tetragonal lanthanum iridium silicide LaIrSi (P4/nmm) by DFT (PBE) -> E_form -0.93 eV/atom
triclinic lithium nickel fluoride Li2Ni3F12 (P-1) by DFT (r2SCAN) -> E_form -2.18 eV/atom
orthorhombic rubidium lithium aluminum oxide Rb4LiAlO4 (I222) by DFT (r2SCAN) -> E_form -1.92 eV/atom
rhombohedral sodium hexabromoplatinate(IV) (R-3) by r²SCAN+rVV10 -> E_form -1.00 eV/atom [expt.: Na2PtBr6 (phase not stated): formation enthalpy -221.8 kcal/mol (298 K)]
tetragonal strontium nickel hydride Sr2NiH5 (I4mm) by DFT (r2SCAN) -> E_form -0.53 eV/atom
LiVB4 (P6/mmm) by DFT (r2SCAN) -> E_form -0.50 eV/atom
AuSeF7 (P1) by r²SCAN+D4 -> E_form -1.51 eV/atom
orthorhombic rubidium hafnium oxide Rb2HfO3 (Cmcm) by r²SCAN+rVV10 -> E_form -2.74 eV/atom
orthorhombic strontium iron gallium oxide Sr2FeGaO5 (Ima2) by DFT (PBEsol) -> E_form -2.25 eV/atom
monoclinic sodium ferrite (C2/c) by r²SCAN+U -> E_form -1.74 eV/atom [expt.: Na2Fe2O4 (phase not stated): formation enthalpy -1330.5 kJ/mol (298 K)]
Ba2MgAs2O6 (R-3m) by r²SCAN+rVV10 -> E_form -2.43 eV/atom
K2PbF6 (P21/c) by r²SCAN+rVV10 -> E_form -2.64 eV/atom
Cs2Co3S4 (Ibam) by DFT (r2SCAN) -> E_form -0.85 eV/atom
tetragonal barium holmium palladium oxide BaHo2PdO5 (P4/mbm) by DFT (PBE) -> E_form -2.69 eV/atom
monoclinic (C4H8O2)(Br2) (C2/m) by r²SCAN+D4 -> E_form -0.30 eV/atom
Fe3V3O10 (P-1) by r²SCAN+U -> E_form -2.10 eV/atom
tetragonal cobalt nickel platinum nitride Co2NiPtN (P4/mmm) by DFT (PBE) -> E_form 0.01 eV/atom
monoclinic ZnAg2SiO4 (Pc) by DFT (PBE) -> E_form -1.40 eV/atom
tetragonal Ba4XeF14 (I4/m) by hybrid DFT (HSE06) -> E_form -2.65 eV/atom
Li4CuAlSe4 (Pmmn) by r²SCAN+rVV10 -> E_form -1.12 eV/atom
monoclinic Sc-Zr-Au compound ScZrAu2 (Pm) by DFT (r2SCAN) -> E_form -0.72 eV/atom
AgMgVF6 (Imma) by DFT (PBE) -> E_form -2.65 eV/atom
tetragonal actinium niobium oxide AcNb4O6 (P4/mmm) by DFT (r2SCAN) -> E_form -2.68 eV/atom
hexagonal cesium technetium bromide CsTcBr3 (P63/mmc) by r²SCAN+rVV10 -> E_form -0.97 eV/atom
orthorhombic Ba-Pd-Hg compound Ba6PdHg3 (Immm) by DFT (r2SCAN) -> E_form -0.45 eV/atom
tetragonal beryllium fluoride (I4/mcm) by r²SCAN+rVV10 -> E_form -3.33 eV/atom [expt.: BeF2 (quartz type, P3121): formation enthalpy -1026.8 kJ/mol (298 K)]
AgHgTeI (Pmma) by r²SCAN+rVV10 -> E_form -0.22 eV/atom
rhombohedral thallium silver gallium fluoride Tl2AgGaF6 (R3) by DFT (r2SCAN) -> E_form -2.18 eV/atom
NaBa2InS4 (Ama2) by r²SCAN+rVV10 -> E_form -1.73 eV/atom
tetragonal cesium copper iodide CsCuI2 (I-42d) by DFT (r2SCAN) -> E_form -0.95 eV/atom
tetragonal iron(II) oxide (P4/nmm) by r²SCAN+rVV10 -> E_form -1.28 eV/atom [expt.: FeO (Fm-3m): formation enthalpy -272 kJ/mol (powder, tabulated thermochemical value)]
orthorhombic thallium lanthanum bromide Tl2LaBr5 (Pnma) by rev-vdW-DF2 -> E_form -1.49 eV/atom